{"compound": "Cd₄Mg₂S₃Se₃", "space_group": "P3̄m1, trigonal", "method": "r2SCAN", "calculated energy gap [eV]": 0.3}
{"compound": "PbGe", "space_group": "F4̄3m, cubic", "system": "lattice parameters set to PbSn values", "method": "PBEsol+SOC", "calculated energy gap [eV]": 0.0}
{"compound": "GeSiN₂O", "space_group": "Cm, monoclinic", "method": "HSE06@PBE", "calculated energy gap [eV]": 4.9}
{"compound": "SnSi₅C₆", "space_group": "P3m1, trigonal", "method": "HSE06@PBE", "calculated energy gap [eV]": 1.2}
{"compound": "TiSi₃C₄", "space_group": "P3m1, trigonal", "method": "PBE", "calculated energy gap [eV]": 1.0}
{"compound": "TiSi₂O₆", "space_group": "C222, orthorhombic", "system": "lattice parameters set to SnSi₂O₆ values", "method": "SCAN", "calculated energy gap [eV]": 4.4}
{"compound": "CdZn₃Se₄", "space_group": "P4̄3m, cubic", "system": "+1.6% biaxial strain in (001), no Poisson relaxation", "method": "HSE06@PBE", "calculated energy gap [eV]": 1.9, "experimental value": "CdZn3Se4 (alloy, F-43m): band gap = 2.46 eV (film, 15 K, photoluminescence)"}
{"compound": "Ba2SrSn3O9", "space_group": "Cmmm", "method": "PBE", "calculated energy gap [eV]": 0.8}
{"compound": "Rb2NiTe2", "space_group": "Immm", "system": "+1% uniaxial strain along [010]", "method": "PBE0", "calculated energy gap [eV]": 2.1}
{"compound": "tetragonal zirconia", "system": "+0.5% strain applied along the [001] axis", "method": "HSE06@PBE", "calculated energy gap [eV]": 6.1, "experimental value": "unstrained ZrO2 (tetragonal, P42/nmc): band gap = 5.8 eV"}
{"compound": "Zn₂InAlO₅", "space_group": "P6₃/mmc, hexagonal", "method": "HSE06@PBE", "calculated energy gap [eV]": 3.5}
{"compound": "tetragonal zinc phosphide", "system": "(100)-plane biaxial strain: +3%", "method": "WC", "remark": "doubtful: the gap is so narrow that the bands may be crossed or inverted", "calculated energy gap [eV]": 0.0, "experimental value": "unstrained Zn3P2 (P42/nmc): band gap = 1.5 eV"}
{"compound": "wurtzite aluminum nitride", "space_group": "P6₃mc, hexagonal", "system": "uniaxial strain ∥ [0001]: +2%, transverse dimensions constant", "method": "HSE03", "calculated energy gap [eV]": 5.2, "experimental value": "unstrained AlN (wurtzite, P63mc): band gap = 6.2 eV (300 K, direct)"}
{"compound": "thallium chloride (TlCl)", "space_group": "Cmcm, orthorhombic", "method": "rev-vdW-DF2", "calculated energy gap [eV]": 2.3, "experimental value": "TlCl (Pm-3m): band gap = 3.22 eV (indirect)"}
{"compound": "Au₂CuSn₃", "space_group": "P6₃/mcm, hexagonal", "method": "PBEsol", "calculated energy gap [eV]": 0.0}
{"compound": "Cu₇In₃", "space_group": "C2, monoclinic", "system": "lattice parameters set to Ag₇In₃ values", "method": "PBE", "calculated energy gap [eV]": 0.0}
{"compound": "SrZr₃O₆", "space_group": "P4/mmm, tetragonal", "system": "lattice parameters set to SrTi₃O₆ values", "method": "HSE06", "calculated energy gap [eV]": 0.0}
{"compound": "In₄Te₂SeS", "system": "sheet", "method": "GLLB-SC", "calculated energy gap [eV]": 2.7}
{"compound": "Ge₅Si₃", "space_group": "Cm, monoclinic", "system": "(001)-plane biaxial strain: +3%", "method": "optB88-vdW", "calculated energy gap [eV]": 0.0}
{"compound": "MgZnO₂", "space_group": "P4̄m2, tetragonal", "system": "pressurized to 5 GPa", "method": "HSEsol", "calculated energy gap [eV]": 3.7, "experimental value": "Mg0.5Zn0.5O (alloy): band gap = 4.5 eV (film)"}
{"compound": "YCo2Pb2", "space_group": "I4/mmm", "method": "RPBE", "calculated energy gap [eV]": 0.0}
{"compound": "In6TeSe2S3", "space_group": "Cm", "system": "-3.6% uniaxial strain along [100]", "method": "r2SCAN+D3(BJ)", "calculated energy gap [eV]": 1.0}
{"compound": "Zr₃Se", "space_group": "P6₃22, hexagonal", "method": "PBE", "calculated energy gap [eV]": 0.0}
{"compound": "InAl₃P₄", "space_group": "Pm, monoclinic", "method": "LDA", "calculated energy gap [eV]": 1.4}